Formula; Space group; Case; experiment; Method; Remark; Result
MnSc2HfSe6; R3, #146; -; -; r2SCAN+rVV10; -; ΔEf -1.59 eV/atom
NaCrTe2; P63mc; -; NaCrTe2 (P-3m1): saturation moment per atom = 0.65 μB (single crystal, in a saturating field, 2 K, SQUID magnetometry); DFT-r2SCAN; the magnetic order is undecided; "maximum local moment m_max 3.22 μB; μ0M 0.33 T; energy advantage of parallel spin alignment over the best alternative arrangement 0.0 meV per magnetic atom"
Mg3Be7H20; P21; -; -; r2SCANh; -; ΔEf -0.14 eV/atom
Hf3BN5; P21/c, #14; -; -; r2SCAN+rVV10; -; "mass density 9.57 g cm⁻³; ΔE vs. competing phases 64 meV per atom; atomisation energy per atom 7.36 eV/atom"
YRhZn; Pnma, #62; -; -; PBEsol+DMFT at 600 K with a fixed double counting; -; relative DMFT spectral weight of the magnetic ions at the poorer gap edge (taken as 0 for no gap or a gap set by a wide band) 0.00 %
Co4Pd4SnGe3; Amm2, #38; -; -; DFT-r2SCAN; -; V/N 14.3 Å^3/atom
half-Heusler ZrRuSb; -; (331) surface plane; -; DFT-r2SCAN; -; surface energy per unit area 1.49 J/m^2
Sr9La6Al6Re4O35; Immm, #71; -; -; DFT-r2SCAN; -; total magnetic moment per atom 0.00 μ_B/atom